We ran PBE on Cl substituting for S (next to 2 Hf and 1 Zr) in a sheet of HfZrS2Te2 (1 in 12) and found that its lattice parameter a is 3.821 angstrom, its unit cell dimension b is 6.602 angstrom, its vertical height h between the lowest and highest atoms is 3.294 angstrom, its doped-site bond distance d_avg, averaged over the 3 nearest neighbours is 2.743 angstrom and its change in the in-plane area per atom is 1.098 %.
When the (010) surface of monoclinic TaZrN₂ (C2/m) (4.6 Å thin film) is calculated with PBEsol, the mean density of states in a window of roughly ±0.2 eV centred on E_F is 0.719 states/eV per atom.
When the (11-20) surface of In2NAs (R3m) (7.7 Å film) is calculated with PBEsol, the ionization potential is 4.83 eV.
When orthorhombic Zn₃CdSe₂STe (Cmm2) is calculated with PBE, the V/N is 25.6 Å³ per atom.
We ran r2SCAN on a (101) thin film of FeNi (slab thickness ca. 10 Å, Miller indices {111} referred to the underlying cubic lattice) and found that its workfunction is 4.97 eV.
We ran LDA on Cd2Zn3Te5 (I-4m2) and found that its E_f is -0.25 eV/atom.
We ran r²SCAN+rVV10 on triclinic W₂NbTaS₈ (P1) (remark: doubtful: it includes the strain energy of another functional's geometry) and found that its E_f is -1.09 eV/atom.
We ran LDA on a 2D sheet of rhombohedral Bi₃Se₄ (R3̄m) (number of layers: 1) and found that its E_f is -0.28 eV/atom.
We ran rev-vdW-DF2 on a 2D sheet of monoclinic Ni₂P₂S₃Te₃ (Cm) (number of layers: 1) and found that its energy of cleavage is 0.34 J/m².
We ran MACE-MPA-0 (machine-learned potential) on ilmenite-type NbLiO₃ and found that its V/N is 11.7 Å³ per atom. In experiments on NbLiO3 (R-3), the volume is 11.26 Å³/atom (diffraction).
When tetragonal Al₂BiLaO₆ (P4/mmm) is calculated with LDA, the calculated band gap is 2.78 eV.
When the (112̄0) surface of trigonal Mg₂BaP₂ (P3̄m1) (6.6 Å thin film) is calculated with PBE, the average nearest-neighbour interatomic distance is 2.694 angstrom, the film thickness t from the outermost nuclear positions is 4.566 angstrom and the shortest interatomic distance is 2.533 angstrom.